MnAlF5 (Cmcm): calculated and measured properties

Volume. Experiment gives 12.03 Å³/atom (diffraction). Calculations give 12.62 Å³/atom with PBE+U, 12.03 Å³/atom with r²SCAN, 12.08 Å³/atom with r2SCAN+U, 11.94 Å³/atom with r2SCAN+U+rVV10, 12.57 Å³/atom with GGA-PBE, 11.9 Å³/atom with r2SCAN+rVV10 and 12.21 Å³/atom with HSE.